| Formula | Space group | System | Method | Remark | Result | experiment |
|---|---|---|---|---|---|---|
| orthorhombic tungsten carbide (WC) | Immm, no. 71 | with -1.5% equibiaxial strain applied parallel to (110) | PBE | - | density of states within about 0.4 eV of the Fermi level 0.492 states/eV per atom | - |
| α-cristobalite silica | - | - | HSE06 | - | calculated smallest direct gap 7.397 eV | SiO2 (P42/mnm): optical gap = 8.75 eV (single crystal, 290 K, optical absorption threshold) |
| tetragonal lanthanum aluminate (LaAlO3) | I4/mcm, no. 140 | (100) surface plane, 5.4 Å thick layer | PET-OMat-S+D3(BJ) (machine-learned potential) | - | surface energy 1.49 J/m2 | - |
| monoclinic In2GaSb3 | Cc, no. 9 | - | r²SCAN | - | volume 33.0 Å³/atom | - |
| rhombohedral AgCuAl2 | R3m, no. 160 | (11-20) surface plane, 7.2 Å thick layer | PBE | - | surface energy 0.98 J/m2 | - |
| scheelite-type CaZnF4 | - | (001) surface plane, 5.5 Å thick layer | PBEsol | - | ionization energy 8.16 eV | - |
| trigonal TiWC | P3m1, no. 156 | (11-20) surface plane, 4.5 Å thick layer | LDA | doubtful: it includes the strain energy of another functional's geometry | surface energy 3.74 J/m2 | - |
| TlBiSSe | C2/m | (100) surface, 22.6 Å film | PBE | - | mean distance to the nearest neighbour 2.947 Å; distance between the film's outermost nuclei 21.87 Å; shortest distance between two atoms 2.823 Å | - |
| monoclinic Zn3CdS2Se2 | Pm, no. 6 | - | PBE | - | mean distance from Zn to its 4 nearest neighbours 2.443 Å; mean distance from Cd to its 4 nearest neighbours 2.583 Å | - |
| tetragonal YSc4N5 | I4/m, no. 87 | (110) surface plane, 20.4 Å thick layer | PET-MAD-S 1.6 (machine-learned potential) | - | surface energy 2.05 J/m2 | - |
| orthorhombic AuAg | Pmmn, no. 59 | (010) surface plane, 10.1 Å thick layer | PBEsol | - | surface energy 1.13 J/m2 | - |
| orthorhombic InGa2PAs2 | Imm2, no. 44 | (100) surface plane, 6.1 Å thick layer | r²SCAN | - | mean distance to the nearest neighbour 2.413 Å; distance between the film's outermost nuclei 4.513 Å; shortest distance between two atoms 2.314 Å | - |
| orthorhombic MgNiF4 | Cmmm, no. 65 | V_F^{0} (next to 1 Mg and 2 Ni), 24 atoms/cell | PBE | doubtful | net spin moment of the cell 7 μB; largest spin moment on one atom 1.698 μB | - |
| tetragonal SrPbHf2O6 | I-42m, no. 121 | (100) surface plane, 8.6 Å thick layer | MACE-MPA-0 (machine-learned potential) | - | surface energy 1.10 J/m2 | - |
| indium nitride (InN) | - | (10-10) surface plane, 9.3 Å thick layer | PBEsol+D3 | - | electron affinity 4.74 eV | InN (P63mc): electron affinity = 5.8 eV (approximate value) |
| rhombohedral ScAl3O6 | R3, no. 146 | V_Al^{0} (site 3 of 3), 40 atoms/cell | HSE03 | - | calculated widest gap near the Fermi level 5.843 eV; calculated gap between filled and empty levels 0.107 eV; net spin moment of the cell 3 μB; largest spin moment on one atom 0.505 μB | - |
| Ga6P3Sb2As | P1 | neutral Sb vacancy, 48-atom cell, from the pure elements | MACE-MPA-0 (machine-learned potential) | - | formation energy 1.65 eV | - |
| orthorhombic GeSiO4 | P21212, no. 18 | (010) surface plane, 4.7 Å thick layer | HSE06@PBE | - | ionization energy 9.04 eV | - |
| monoclinic In5GaSe6 | Cm, no. 8 | - | HSE06@PBE | - | calculated band gap 1.07 eV | - |
| AuCuSn2 | - | thin film exposing the (10-10) face, approximately 8 Å thick, with Ag on the outermost Sn sites | PW91 | - | work function 4.34 eV | - |
| hexagonal Ag3Li3Ga2 | P-6m2, no. 187 | V_Ga^{0} (site 2 of 2), 24 atoms/cell | PBEsol | - | mean outward shift of the defect site's first shell of neighbours -0.004 Å; largest shift of a host atom 0.119 Å | - |
| monoclinic Si2GeO6 | C2, no. 5 | F_i^{0}, 36-atom simulation cell, with respect to the elemental phases | r²SCAN | doubtful: it includes the strain energy of another functional's geometry | formation energy 0.35 eV | - |
| rhombohedral In2GaAlO6 | R3, no. 146 | - | MACE-MPA-0 (machine-learned potential) | - | bulk modulus 168 GPa | - |
| orthorhombic In2Ga2P3As | Amm2, no. 38 | - | PET-MAD-S 1.6 (machine-learned potential) | - | volume 23.5 Å³/atom | - |
| Mg3ZnO4 | C2/m | (010) surface, 6.0 Å film | PBE | doubtful: it includes the strain energy of another functional's geometry | surface energy 1.95 J/m2 | - |
| 1T-HfS2 | P-3m1 | Cl substituting for S, 1 in 18 | r²SCAN+D3(BJ) | - | substitution energy -0.01 eV | - |
| monoclinic yttrium hafnate (Y2Hf2O7) | C2/m, no. 12 | - | PBEsol | - | static dielectric constant 9.9 | - |
| rhombohedral SnSiGe2 | R3m, no. 160 | C_Ge (next to 1 Si and 3 Sn), 25% C substitution | LDA | - | density of states within about 0.4 eV of the Fermi level 0.093 states/eV per atom | - |
| arsenolamprite (arsenic) | - | 2D form, number of layers: 5 | LDA | - | density of states within about 0.2 eV of the Fermi level 0.078 states/eV per atom | - |
| β-LiPb | - | - | PBE | - | density of states within about 0.2 eV of the Fermi level 0.358 states/eV per atom; mean Fermi velocity 13.53 10⁵ m/s | - |
| alpha-Si3N4 | P31c | B substituting for Si (site 2 of 2), 1 in 12 | PBE | doubtful | net spin moment of the cell 0.458 μB; largest spin moment on one atom 0.078 μB | - |
| orthorhombic HfTa2C3 | Immm, no. 71 | (001) surface plane, 19.2 Å thick layer | r²SCAN | - | surface energy 3.87 J/m2 | - |